DFT results

GGA-PBE predicts that TiPt2NiSi4 (Pm) (+2.25% uniaxial strain along [010]) has a density of states within about 0.2 eV of the Fermi level of 0.567 states/eV per atom, an energy relative to the unstrained cell of 2.356 meV/atom and a uniaxial stress, positive in tension of 2.191 GPa. GGA-PBE predicts that filled skutterudite SrFe4Sb12 has a largest spin moment on one atom of 0.600 μB. GGA-PBE predicts that TaNb3N4 (C2, No. 5) (+2.25% shear strain between [100] and [001]) (remark: doubtful: the k-points may have missed a band edge, or a crossing of bands) has an electron effective mass of 0.51 m_e. GGA-PBEsol predicts that HfSnZr2O6Se2 (Fmm2) has a formation energy of -2.45 eV/atom. GGA-PBEsol gives TaNbC2 (P4/mmm) (+0.75% uniaxial strain along [110]) a volume of 11.0 Å³/atom. rigid-ion Morse (force field) gives Li8SiGeO8 (Amm2) (+0.8% uniaxial strain along [010]) an energy relative to the unstrained cell of 0.228 meV/atom and a uniaxial stress, positive in tension of 0.961 GPa. GGA-PBEsol gives Ta3NbSe16I2 (F222, No. 22) a formation energy of -0.58 eV/atom. Experimentally, unstrained Zr3Al3C5 (P63/mmc) has a = 3.347, c = 27.642 Å (powder, X-ray diffraction) and a density of 5.02 g/cm³ (ceramic). GGA-PBEsol gives Zr3Al3C5 (P63/mmc) (-3.6% biaxial strain in the (11-20) plane) a lattice constant a of 3.263 Å, a lattice constant c of 26.48 Å, a density of 5.486 g/cm³, a mean distance to the nearest neighbour of 2.084 Å, a shortest distance from C to its first shell of neighbours of 1.910 Å and a longest distance from C to its first shell of neighbours of 2.345 Å. GGA-PBE predicts that TaNbRu2 (P4/mmm) (+2.25% biaxial strain in the (001) plane) has a density of states within about 0.2 eV of the Fermi level of 0.958 states/eV per atom. revPBE+D3(BJ) predicts that cinnabar (HgS) (P3221) (-3% biaxial strain in the (0001) plane, other dimensions held) has a hole mass (harmonic mean over directions) of 0.594 m_e, an energy relative to the unstrained cell of 9.678 meV/atom and a mean in-plane stress, positive in tension of -2.517 GPa. LAK predicts that cubic MgO2 (remark: doubtful: it includes the strain energy of another functional's geometry) has an energy relative to the R-3m structure of -85.96 meV/atom. PET-OMAD-S (machine-learned potential) predicts that Hf3C2N (C2/m, No. 12) (+0.75% biaxial strain in the (010) plane) has an energy relative to the unstrained cell of 2.082 meV/atom and a mean in-plane stress, positive in tension of 3.722 GPa. MACE-MPA-0 (machine-learned potential) predicts that TaO2 (I41/a, No. 88) has a formation energy of -2.76 eV/atom. r²SCAN predicts that a sheet of WReS2Se2 has a density of states within about 0.2 eV of the Fermi level of 0.428 states/eV per atom. SevenNet-l3i5 (machine-learned potential) predicts that RhCu (P-6m2, No. 187) has a volume of 13.3 Å³/atom. PBE+D3(BJ) predicts that V2SSe2 (P-3m1) (at 1 GPa) has a lattice constant a of 3.549 Å, a lattice constant c of 9.749 Å, a density of 4.558 g/cm³, a mean distance to the nearest neighbour of 2.268 Å, a shortest distance from S to its first shell of neighbours of 2.163 Å and a longest distance from S to its first shell of neighbours of 2.163 Å. LDA predicts that Na3ClI2 (P-3m1, No. 164) (+1.5% biaxial strain in the (0001) plane) has a volume of 27.4 Å³/atom. r2SCAN+rVV10 gives WMo3O12 (Pm, No. 6) (+1% biaxial strain in the (001) plane) a computed band gap of 1.86 eV. GGA-PBEsol gives an isolated sheet of ZnBi2Te4 (+3.6% biaxial strain in its plane) an electron effective mass of 0.07 m_e. rigid-ion Morse (force field) gives ZrGe3O8 (C222, No. 21) a volume of 11.2 Å³/atom. GGA-PBEsol predicts that FeWSn2 (P21) (+0.8% biaxial strain in the (010) plane) has a density of states within about 0.2 eV of the Fermi level of 0.776 states/eV per atom, a spin polarisation near the Fermi level of -51.92 %, a largest spin moment on one atom of 2.120 μB, an energy relative to the unstrained cell of 1.748 meV/atom and a mean in-plane stress, positive in tension of 1.777 GPa. SevenNet-l3i5 (machine-learned potential) gives Sr2Cu3O4Br2 (I4/mmm, No. 139) (-1% uniaxial strain along [001]) an energy relative to the unstrained cell of 0.197 meV/atom and a uniaxial stress, positive in tension of -0.333 GPa. r²SCAN gives CoAl (Pm-3m, No. 221) (on the lattice of IrAl) a mean distance to the nearest neighbour of 2.593 Å and a mean distance from the Co site to its 8 nearest neighbours of 2.593 Å. r²SCAN predicts that Ca2Ga2O5 (Ima2) has a formation energy of -2.63 eV/atom. MACE-MPA-0 (machine-learned potential) predicts that MgZn4O5 (R3m) has a volume of 12.4 Å³/atom. GGA-PBEsol gives Zn6S5Se (P3m1, No. 156) (+1.5% biaxial strain in the (0001) plane) a lattice constant a of 3.877 Å, a lattice constant c of 18.58 Å, a density of 4.337 g/cm³, a mean distance to the nearest neighbour of 2.334 Å, a shortest distance from S to its first shell of neighbours of 2.315 Å and a longest distance from S to its first shell of neighbours of 2.354 Å. PBE+D3(BJ) predicts that NaGaSSe (P3m1) has a density of states within about 0.2 eV of the Fermi level of 0.586 states/eV per atom. Experimentally, LiF (Fm-3m) has a = 4.017 Å and a density of 2.64 g/cm³ (NaCl type). GGA-PBEsol gives LiF a lattice constant a of 4.008 Å, a density of 2.676 g/cm³ and a mean distance to the nearest neighbour of 2.004 Å. GGA-PBE predicts that VWSe2Te2 (P3m1, No. 156) (on the lattice of TaWSe2Te2) has a computed band gap of 0.00 eV. GGA-PBE predicts that Sc3GaSi (Pm-3m) has a formation energy of -0.18 eV/atom. GGA-PBE gives TiCoNiSi6 (I4mm, No. 107) (+4.5% uniaxial strain along [100]) (remark: doubtful) an energy relative to the unstrained cell of 12.73 meV/atom. GGA-PBEsol predicts that epsilon-TaN (P-62m, No. 189) has a density of states within about 0.2 eV of the Fermi level of 0.097 states/eV per atom.